DFT results

Q: What does DFT-HSE06 give for Sn replacing Zn in LaAu4ZnAl2 in R-3m (1 in 4)?
A: The density of states within about 0.4 eV of the Fermi energy is 0.359 states/eV per atom.

Q: What does rVV10 give for a neutral W vacancy (site 2 of 2) in W2MoVSe8 in Pmm2 (24-atom cell)?
A: The density of states within about 0.4 eV of the Fermi energy is 0.672 states/eV per atom.

Q: What does DFT (LDA) give for Hf4Ti3CN6 in R3m?
A: The density of states within about 0.4 eV of the Fermi energy is 0.340 states/eV per atom.

Task: estimate the rev-vdW-DF2 result for Cd substituting for Ag in Ca4MgAg in P4/mmm (1 in 4).
Answer: density of states within about 0.4 eV of the Fermi energy 0.880 states/eV per atom

Task: estimate the DFT-PBEsol result for BaPtAuAs2 in Cmme.
Answer: density of states within about 0.4 eV of the Fermi energy 0.294 states/eV per atom

Task: estimate the DFT-PBEsol result for Pt substituting for Pd in Sc4Ru3Pd in P4/mmm (1 in 4).
Answer: density of states within about 0.4 eV of the Fermi energy 0.584 states/eV per atom

Q: What does DFT-r2SCAN give for Sr2MnNi3Ge4 in C222?
A: The density of states within about 0.4 eV of the Fermi energy is 0.550 states/eV per atom, the spin polarisation near the Fermi level is 3.88 % and the maximum site-projected spin moment is 3.730 μB.

Q: What does r²SCAN-L give for Pt replacing Au in La2AuGe in P4/mmm (1 in 8)?
A: The density of states within about 0.4 eV of the Fermi energy is 0.807 states/eV per atom.

Q: What does r²SCAN+SOC give for Ni replacing Pt (11-fold site) in diplatinum silicide in P-62m (16.7% Ni)?
A: The density of states within about 0.4 eV of the Fermi energy is 0.274 states/eV per atom.

Task: estimate the DFT-r2SCAN result for a neutral Ga-on-C antisite defect in Ti4GaC2 in Cmcm (42-atom cell).
Answer: density of states within about 0.4 eV of the Fermi energy 0.494 states/eV per atom

Q: What does BEEF-vdW give for a neutral La-site vacancy (site 2 of 2) in La3TiAl2O9 in Cmmm (30-atom cell)?
A: The density of states within about 0.4 eV of the Fermi energy is 0.401 states/eV per atom, the total spin magnetic moment of the cell is 0.038 μB and the maximum site-projected spin moment is 0.004 μB.

Task: estimate the DFT (LDA) result for a neutral Te-site vacancy (site 3 of 4) in W2TiMoTe8 in P1 (24-atom cell).
Answer: density of states within about 0.4 eV of the Fermi energy 0.580 states/eV per atom

Task: estimate the DFT (LDA) result for γ′-trinickel aluminide.
Answer: density of states within about 0.4 eV of the Fermi energy 1.048 states/eV per atom, spin polarisation near the Fermi level -15.94 % and maximum site-projected spin moment 0.187 μB
Experimentally, it has an ordered moment of 0.075 μB (cubic Cu3Au type (L1_2), for Ni, magnetisation).

Task: estimate the DFT-r2SCAN result for Ta replacing Nb in Nb2Ru6B in Fm-3m (1 in 8).
Answer: density of states within about 0.4 eV of the Fermi energy 0.657 states/eV per atom

Task: estimate the BEEF-vdW result for GdPd2SiGe in Cmcm.
Answer: density of states within about 0.4 eV of the Fermi energy 0.684 states/eV per atom, spin polarisation near the Fermi level -28.73 % and maximum site-projected spin moment 6.768 μB

Q: What does AM05 give for Si replacing Al in Au2Zn2Al in P2/c (1 in 6)?
A: The density of states within about 0.4 eV of the Fermi energy is 0.278 states/eV per atom.

Q: What does DFT (LDA) give for Li replacing Ga (site 2 of 2) in Ag12Ga3Sn in P4/mmm (1 in 6) (remark: doubtful: the k-mesh, or the interpolation on it, may be too coarse)?
A: The density of states within about 0.4 eV of the Fermi energy is 0.336 states/eV per atom.

Task: estimate the DFT (LDA) result for a neutral W-site vacancy (next to 8 W) in NbW5Mo2 in I4/mmm (32-atom cell).
Answer: density of states within about 0.4 eV of the Fermi energy 0.538 states/eV per atom

Q: What does HSE12s give for Sc replacing Nb in 2H-niobium(IV) selenide in P6_3/mmc (12.5% Sc) (remark: doubtful: the cells may differ in a second way, such as a distortion that only some of them made, so their differences needn't come from the stated change)?
A: The density of states within about 0.4 eV of the Fermi energy is 0.344 states/eV per atom.

Q: What does DFT-PBEsol give for La replacing Ca in Ca2Pd4Ge3Si in C222 (1 in 6)?
A: The density of states within about 0.4 eV of the Fermi energy is 0.465 states/eV per atom.

Task: estimate the DFT-r2SCAN result for Ni replacing Rh in RhPt2Zn in Cmmm (1 in 8).
Answer: density of states within about 0.4 eV of the Fermi energy 0.722 states/eV per atom

Q: What does BEEF-vdW give for Au replacing Co in NpCo2 in Fd-3m (1 in 16)?
A: The density of states within about 0.4 eV of the Fermi energy is 2.434 states/eV per atom, the spin polarisation near the Fermi level is 9.75 %, the total spin magnetic moment of the cell is 6.347 μB and the maximum site-projected spin moment is 2.742 μB.

Task: estimate the BEEF-vdW result for Li substituting for Cu (site 5 of 5) in NiCu8Al3 in C2 (1 in 32).
Answer: density of states within about 0.4 eV of the Fermi energy 0.343 states/eV per atom

Q: What does DFT-HSE06 give for a neutral O interstitial in Sc2Co3Pt in R-3m (24-atom cell)?
A: The density of states within about 0.4 eV of the Fermi energy is 0.365 states/eV per atom, the spin polarisation near the Fermi level is -15.15 %, the total spin magnetic moment of the cell is 15.21 μB and the maximum site-projected spin moment is 1.857 μB.